When rock-salt CuO is calculated with PET-OMat-S (machine-learned potential), the volume is 9.6 Å³/atom. Experiment gives CuO (C2/c) a volume of 10.13 Å³/atom (diffraction). We ran PBEsol on wurtzite InAs in P63mc and found that its volume is 28.7 Å³/atom. As measured, InAs (F-43m) has a volume of 27.79 Å³/atom (diffraction). When the calcium scandium niobium oxide CaSc₂NbO₆ in R32, #155 (P = 6 GPa) is calculated with PBE, the volume is 12.1 Å³/atom. When the hafnium tungsten carbide HfWC₂ in Imma, #74 is calculated with PBE, the volume is 11.3 Å³/atom. When Si₂GeSn in P3m1, #156 (P = 2 GPa) is calculated with MACE-MPA-0 (machine-learned potential), the volume is 24.1 Å³/atom. We ran MACE-MPA-0 (machine-learned potential) on Fe₂CoNi intermetallic in P4/mmm, #123 ((001)-plane biaxial strain: +1%) and found that its volume is 11.8 Å³/atom. We ran PBE on TaNbCN in P3m1, #156 ((0001)-plane biaxial strain: +1.2%) and found that its volume is 13.8 Å³/atom. We ran GFN1-xTB (tight binding) on SnSi2Ge3 in Imm2 (-3% uniaxial strain along [010]) and found that its volume is 24.1 Å³/atom. We ran LDA on Sb₂Te₃ in R3̄m, #166 and found that its volume is 30.9 Å³/atom. Experiment gives it a volume of 31.97 Å³/atom (302 K, diffraction). When PdZn₃ intermetallic in P6̄m2, #187 is calculated with WC, the volume is 14.2 Å³/atom. We ran PBE on the ruthenium manganese nitride RuMn₃N in C2, #5 (remark: not the ground state; doubtful) and found that its volume is 11.4 Å³/atom. We ran PBEsol on the strontium aluminum silicide SrAl₂Si₂ in P3̄m1, #164 and found that its volume is 22.2 Å³/atom. We ran optB88-vdW on Pb₅SSe₂Te₂ in R3m, #160 ((0001)-plane biaxial strain: +1.2%) and found that its volume is 32.0 Å³/atom. When LaZnSn intermetallic in Ima2, #46 (+1.6% uniaxial strain parallel to [010]) is calculated with PET-MAD-S 1.6 (machine-learned potential) (remark: doubtful: it relaxed to a cell whose proportions differ from the given one's by over 8%), the volume is 26.5 Å³/atom. We ran r2SCAN on Ni3Si in Pm-3m and found that its volume is 10.4 Å³/atom. When InAl2N3 in P3m1 (-4.5% biaxial strain in the (0001) plane) is calculated with PET-OMat-S (machine-learned potential), the volume is 11.5 Å³/atom.